When the zirconium scandium gallium nitride Zr6ScGa2N3 (#12) is calculated with r2SCAN, the lowest optical phonon at the zone centre (negative if imaginary) is 48.94 cm⁻¹.
We ran BEEF-vdW on the barium osmium oxide BaOsO3 (#221) (pressure: 16 GPa) and found that its lowest optical phonon at the zone centre (negative if imaginary) is 135.4 cm⁻¹.
We ran r2SCAN on the nickel molybdenum fluoride NiMoF6 (#148) and found that its net magnetic moment is 0.00 μB/atom.
When La6N2O2Se3S (#8) is calculated with r2SCAN, the static dielectric constant is 19.1.
We ran r2SCAN on TiNbSnC (P-6m2) and found that its density is 7.381 g/cm³, its mean distance to the nearest neighbour is 2.361 Å, its lattice constant a is 3.176 Å, its lattice constant c is 13.98 Å and its mean distance from the Sn site to its 12 nearest neighbours is 3.071 Å.
We ran PBEsol on In3AlAsP3 (Pmm2) and found that its volume is 24.7 Å³/atom.
When CaMg2P2 (P-3m1) (-3.6% uniaxial strain along [0001]) is calculated with PET-OMat-S (machine-learned potential), the volume is 21.3 Å³/atom.
When PtSiS (Pca21) is calculated with PBEsol, the bulk modulus is 165 GPa.
When the zirconium titanium tantalum germanide ZrTi2TaGe2 (#99) is calculated with optPBE-vdW, the density of states within about 0.2 eV of the Fermi level is 0.749 states/eV per atom.
We ran SevenNet-0 (machine-learned potential) on Bi4Se3O4 (#38) (under biaxial strain of -2.4% in the (010) plane) and found that its volume is 19.7 Å³/atom.
When alpha-quartz SiO2 is calculated with PBEsol+D3, the calculated smallest direct gap is 6.035 eV. In experiments on SiO2 (P42/mnm), the optical gap is 8.75 eV (single crystal, 290 K, optical absorption threshold).
We ran PBEsol on the Y-Co-Rh-Pb compound Y2Co2RhPb (#12) and found that its net magnetic moment is 0.14 μB/atom.
We ran HSE12s on the rubidium silver rhodium hydride Rb2AgRhH6 (#164) (under biaxial strain of -3% in the (0001) plane) and found that its calculated band gap is 3.47 eV.
We ran r2SCAN on the copper aluminum selenide CuAlSe2 (#84) and found that its elastic constant C33 is 54.15 GPa, its elastic constant C44 is 3.49 GPa, its Poisson's ratio (Hill average) is 0.279, its longitudinal speed of sound in a polycrystal is 2.403 km/s, its transverse speed of sound in a polycrystal is 1.330 km/s and its elastic Debye temperature is 148.3 K.
We ran PBEsol on CaGa3Al (I4mm) (on the lattice of BaGa3Al) and found that its calculated band gap is 0.00 eV.
We ran PBEsol on BaSrCa2P2O (#107) and found that its volume is 23.9 Å³/atom.